monoclinic In$_{3}$AuSn (Cm, #8) by LDA => mean atomic volume 23.9 A^3/atom
NbTi3Si2Ge2 (Pmmm), at 7.5 GPa by PET-OMat-S (machine-learned potential) => mean atomic volume 14.9 A^3/atom
trigonal Cd$_{6}$S$_{5}$Se (P3m1, #156) by GGA-PBEsol => mean atomic volume 25.4 A^3/atom
Ga3PSb2 (Imm2) by LDA => mean atomic volume 24.8 A^3/atom
hexagonal WSSe (P$\bar{6}$m2, #187), at 1 GPa by PBE+D3(BJ) => mean atomic volume 18.2 A^3/atom
AuCuSn2 (Pnnm) by GGA-PBE => mean atomic volume 21.7 A^3/atom
rhombohedral Ge$_{3}$Si$_{2}$ (R$\bar{3}$m, #166), -2.4% biaxial strain parallel to (0001) by GGA-PBEsol => mean atomic volume 20.8 A^3/atom
alpha-trizinc diphosphide (P4$_{2}$/nmc, #137) by PET-OMAD-S (machine-learned potential) => mean atomic volume 17.9 A^3/atom [lab value: volume = 18.59 Å³/atom (diffraction)]
orthorhombic HfWTi$_{2}$O$_{8}$ (Pmmm, #47), +0.8% biaxial strain parallel to (001) by PET-OMat-S (machine-learned potential) => mean atomic volume 11.8 A^3/atom
orthorhombic RuMnO$_{4}$ (Pmmm, #47) by SevenNet-l3i5 (machine-learned potential) => mean atomic volume 10.4 A^3/atom
trigonal Ta$_{2}$VCN$_{2}$ (P3m1, #156) by SevenNet-l3i5 (machine-learned potential) => mean atomic volume 10.4 A^3/atom
orthorhombic Ti$_{3}$Mn (Cmmm, #65) by GGA-PBE => mean atomic volume 15.3 A^3/atom
Ga3P2N (Cc), +3% uniaxial strain along [100] by PET-MAD-S 1.6 (machine-learned potential) => mean atomic volume 17.1 A^3/atom
monoclinic In$_{2}$Al$_{2}$NAs$_{3}$ (Pm, #6), +1.2% [100] uniaxial strain by LDA => mean atomic volume 20.7 A^3/atom
orthorhombic ZrTi$_{2}$Zn$_{2}$Sn$_{2}$ (Fmmm, #69) by LDA => mean atomic volume 17.4 A^3/atom
gamma-TiAl (P4/mmm) by GGA-PBE => mean atomic volume 16.2 A^3/atom
RbFeF3 (Pm-3m) by GGA-PBEsol (remark: not the ground state) => mean atomic volume 14.1 A^3/atom
tetragonal Hf$_{2}$TaNbC$_{4}$ (P4/mmm, #123) by GGA-PBE => mean atomic volume 11.8 A^3/atom
Cu2Ni (I4/mmm) by PET-OMat-S (machine-learned potential) => mean atomic volume 11.4 A^3/atom
orthorhombic SnSiO$_{4}$ (Cmmm, #65), +1.5% biaxial strain parallel to (010) by r²SCAN => mean atomic volume 10.1 A^3/atom
orthorhombic W$_{2}$GeSiTe$_{8}$ (Pmmm, #47) by PET-OMAD-S (machine-learned potential) => mean atomic volume 27.8 A^3/atom
zinc-blende ZnS (F$\bar{4}$3m, #216), at 6 GPa by SevenNet-l3i5 (machine-learned potential) => mean atomic volume 18.8 A^3/atom [lab value: ZnS (F-43m) at ambient pressure: volume = 19.78 Å³/atom (diffraction)]
GeSb2Se4 (I-4m2) by GGA-PBE => mean atomic volume 27.1 A^3/atom
rhombohedral CdZn$_{4}$S$_{4}$Se (R3m, #160), -1.2% [11$\bar{2}$0] uniaxial strain by GGA-PBEsol => mean atomic volume 20.8 A^3/atom